First-principles data

With DFT-PBEsol, we obtain for ZnIn4As4S (R3m) (on the lattice of ZnGa4As4S) (remark: doubtful: the gap is so narrow that the bands may be crossed or inverted) a calculated band gap of 0.08 eV. Calculations on rhombohedral Ag1 Se8 W6 (R-3, rhombohedral) (with the lattice vectors of Cr6AgSe8) with DFT-PBEsol yield a bulk modulus of 178 GPa. With DFT (r2SCAN), we obtain for orthorhombic Br4 Na2 Zn1 (Cmmm, orthorhombic) (-1% isotropic strain within the (001) plane) a cell volume per atom of 27.4 Å³ per atom. In the lab, unstrained Br4 Na2 Zn1 (Pnma) shows a volume of 29.81 Å³/atom (diffraction). Calculations on orthorhombic Ge2 Pt1 (Pnnm, orthorhombic) with hybrid DFT (HSE06) yield a mean density of states in a window of roughly ±0.2 eV centred on E_F of 0.270 states/eV per atom, a Hill shear modulus of 64.54 GPa, an isotropic Young's modulus in the Voigt–Reuss–Hill (VRH) scheme of 166.9 GPa, a polycrystalline Poisson's ratio ν (Hill average) of 0.293, an isotropic aggregate V_P of 4.528 km/s and a shear sound speed (polycrystalline) of 2.450 km/s. With DFT-PBEsol, we obtain for trigonal Lu1 O6 Sb1 Zr1 (P312, trigonal) a cell volume per atom of 12.9 Å³ per atom. With DFT (r2SCAN), we obtain for orthorhombic Ag1 Ca1 Si2 Zn1 (F222, orthorhombic) (ordered F222 structure) a ρ_calc of 4.861 g/cm3, an avg. NN distance r_NN of 2.577 angstrom, a lattice parameter along the a axis of 5.916 angstrom, a lattice constant b of 10.47 angstrom and a lattice parameter c of 17.84 angstrom. With PBEsol+D3(BJ), we obtain for CuInCl4 (C2/m) a cell volume per atom of 21.2 Å³ per atom. Calculations on monoclinic Au3 Ni3 Sn2 (Pm, monoclinic) with DFT-PBEsol yield a mean density of states in a window of roughly ±0.2 eV centred on E_F of 0.515 states/eV per atom. Calculations on Fe2PdNi5 (Pbam) (-0.5% biaxial strain in the (001) plane) with N12 yield a mean density of states in a window of roughly ±0.4 eV centred on E_F of 0.987 states/eV per atom, a spin polarisation near the Fermi level of -67.16 % and a largest atomic spin magnetic moment of 2.805 μB. Calculations on triclinic Al1 As2 In5 P4 (P1, triclinic) with hybrid DFT (HSE06) yield a calculated band gap of 1.51 eV. Calculations on Y4V3GaO12 (P-1) with DFT-PBEsol yield a calculated band gap of 0.00 eV. Calculations on orthorhombic S2 Sc2 Te1 (Immm, orthorhombic) with PET-MAD-S 1.6 (machine-learned potential) yield a bulk modulus of 53 GPa.